DFT results

wurtzite zinc monosulfide (P63mc) | r2SCAN | calculated energy gap: 2.78 eV; vs experiment: band gap = 3.91 eV (2H, 2 K, gap at Gamma)
Ga4As3P (P-43m), start: r²SCAN | GW (G₀W₀@r2SCAN) | calculated energy gap: 1.80 eV; vs experiment: Ga4As3P (alloy, F-43m): band gap = 1.72 eV (film, photoluminescence)